Calculated properties

Au2Ga3Al (Pn-3m) by r2SCAN -> density 9.44 g/cm³, energy above competing phases 11 meV/atom, cohesive energy 3.42 eV/atom, states at Fermi level 0.29 per eV per atom
In2Sn2S5 (P2_1/m) by r²SCAN+rVV10 -> formation energy -0.61 eV/atom
aluminium sulphide (R-3c) by r²SCAN, harmonic -> lowest optical phonon at Γ (negative if imaginary) by r2SCAN 174 cm⁻¹, highest phonon at Γ without the LO shift by r2SCAN 411 cm⁻¹, lowest phonon among the waves that double the cell (negative if imaginary) by r2SCAN 119 cm⁻¹, most imaginary phonon (negative, or 0 if there is none) by r2SCAN 0 cm⁻¹, top of the phonon spectrum by r2SCAN 487 cm⁻¹, mean phonon frequency by r2SCAN 278 cm⁻¹
NaPr2Cl6 (P4_2/m) by r²SCAN+U (remark: 4f moments left out) -> magnetic moment 0.00 μB/atom
rutile-type zirconium oxide (P4_2/mnm) by HSE06 -> magnetic moment 0.00 μB/atom
α-arsenic(III) telluride(100) slab (C2/m) by r2SCAN -> ionization potential 4.87 eV
V2SiSe5 (P21/m) by r2SCAN -> magnetic moment 0.50 μB/atom
GaZr2MoN5 (P1), no spin by r2SCAN -> density 6.17 g/cm³, cohesive energy 5.95 eV/atom
GaNbWS5 (P1) by r²SCAN+rVV10 -> formation energy -0.98 eV/atom
AgSc2O2(PO4) (P2_12_12_1) by r²SCAN+rVV10 -> density 4.55 g/cm³, energy above competing phases 74 meV/atom, cohesive energy 6.10 eV/atom
CoGaSb2 (P2_1) by r²SCAN+rVV10 -> calculated band gap 0.00 eV
NaAl(CO3)2 (R-3) by r2SCAN -> calculated band gap 5.54 eV
Ag2VCO2F6 (P-1), (1-11) surface by r2SCAN -> surface energy 0.13 J/m2
InTiO (P321) by r2SCAN -> density 6.14 g/cm³, cohesive energy 5.13 eV/atom, states at Fermi level 0.28 per eV per atom
Ra3Fe4O9 (Im-3) by r²SCAN+U -> density 5.78 g/cm³, energy above competing phases 56 meV/atom
BaFe4As4 (Pmm2) by r2SCAN -> density 5.96 g/cm³, energy above competing phases 107 meV/atom, cohesive energy 3.90 eV/atom, states at Fermi level 0.36 per eV per atom
Ta7MnC8 (Fm-3m) by r2SCAN -> magnetic moment 0.00 μB/atom
Mg6RuO8 (Fm-3m) by r2SCAN -> density 4.13 g/cm³, energy above competing phases 38 meV/atom, cohesive energy 5.20 eV/atom
Zn5Al6SiO16 (P2/m) by HSE06 -> volume 9.5 Å³/atom
chromium sulfur bromide (P-3m1) by r²SCAN+rVV10 -> calculated least direct gap 1.60 eV [experimental value: CrSBr (Pmmn): optical gap = 1.34 eV (295 K, exciton resonance from polarised reflectance)]
Mg2Mn2C3 (C2/m) by r2SCAN -> formation energy 0.16 eV/atom
Sc2Si2Bi (Cmcm) by the learned potential PET-MAD, at its own relaxed structure and not DFT's -> volume in a learned potential, at its own relaxed structure 22.75 Å³ per atom, formation energy in a learned potential, at its own relaxed structures -0.568 eV per atom, energy above rivals in a learned potential, at its own relaxed structures 131 meV per atom
CuCr4VS8 (R3m) by r2SCAN -> density 3.90 g/cm³, cohesive energy 4.27 eV/atom, states at Fermi level 0.285 per eV per atom
Li2CdGe(111) slab (Fm-3m) by r²SCAN+D4 -> surface energy 0.69 J/m2
Cu3SnO5 (P1) by r²SCAN+rVV10 -> formation energy -1.15 eV/atom
ThTi2Fe9 (R-3m) by r2SCAN -> volume 14.2 Å³/atom
Ti2MoFe4Sn (P4/mmm) by r2SCAN -> magnetic moment 0.00 μB/atom
HfGa (C2/c), NSP calculation by r2SCAN -> density 11.08 g/cm³, cohesive energy 5.11 eV/atom, states at Fermi level 0.436 per eV per atom
SrFe4C3 (P4/mmm) by r2SCAN -> magnetic moment 0.00 μB/atom
K2Ba3Fe8Co2As10 (C2/m), double counting: fixed, bands: r2scan, kelvin: 600 by r²SCAN+DMFT at 600 K with a fixed double counting -> magnetic ions' share of the states at the poorer edge of the gap by DMFT, taken as 0 if there is no gap or a wide band sets it 0.00 %
InTa2N2 (P-3m1) by r2SCAN -> density 12.45 g/cm³, energy above competing phases 350 meV/atom, cohesive energy 6.31 eV/atom, states at Fermi level 0.35 per eV per atom
NaLi3Sr2S4 (P3m1) by HSE06 -> calculated least direct gap 4.34 eV